Simulation summary

Experiment gives AlCu (C2/m) a volume of 14.03 Å³/atom (diffraction). With DFT (PBEsol), we obtain for AlCu (P-6m2) an atomic volume of 13 Å³/atom.

Calculations on YB₃O₆ (yttrium metaborate) (Ibam) ((100) biaxial strain, ε = +1.2%) with DFT (PBEsol) yield an atomic volume of 10 Å³/atom.

Measurements on HfSi2 (Cmcm) find a volume of 16.23 Å³/atom (diffraction). Calculations on C49 hafnium disilicide with PET-MAD-S 1.6 (machine-learned potential) yield an atomic volume of 16 Å³/atom.

Calculations on Ce2ScLuO6 (P3m1) with SevenNet-l3i5 (machine-learned potential) yield an atomic volume of 14 Å³/atom.

With DFT (PBE), we obtain for InAl₅N₆ (R32) an atomic volume of 11 Å³/atom.

With DFT (PBE), we obtain for cubic aluminum phosphide ((110) biaxial strain, ε = +2.4%) an atomic volume of 22 Å³/atom.

With MACE-MPA-0 (machine-learned potential), we obtain for Y₃Sc₂AlN₆ (Cm) ((100) biaxial strain, ε = +0.8%) an atomic volume of 13 Å³/atom.

With vdW-DF-cx, we obtain for Lu₄IrAuAg₂ (R3̄m) an atomic volume of 20 Å³/atom.

In the lab, unstrained ZrO2 (P21/c) shows a volume of 11.73 Å³/atom (298 K, diffraction). Calculations on rutile-type ZrO2 (P42/mnm) (+3.6% biaxial strain in the (001) plane) with DFT (PBE) yield an atomic volume of 14 Å³/atom.

Experimentally, Ag (Fm-3m) has a volume of 17.06 Å³/atom (diffraction). With EAM (force field), we obtain for Ag (silver) an atomic volume of 17 Å³/atom.

With DFT (PBEsol), we obtain for ScInGa₂O₆ (R3) an atomic volume of 11 Å³/atom.

With DFT (PBE), we obtain for Pb₂Cd₃S₄Se (Imm2) an atomic volume of 31 Å³/atom.

With PET-OMat-S (machine-learned potential), we obtain for MoVC₂ (R3̄m) an atomic volume of 10 Å³/atom.

With PBE+D3(BJ), we obtain for 2H-vanadium diselenide an atomic volume of 19 Å³/atom.

With r2SCAN meta-GGA, we obtain for BiCuSeO (P4/nmm) (5 GPa) an atomic volume of 16 Å³/atom.

Calculations on ordered Si₀.₅Ge₀.₅ (P6₃/mmc) (ε_[112̄0] = +1.2%, uniaxial) with PET-OMat-S (machine-learned potential) yield an atomic volume of 22 Å³/atom.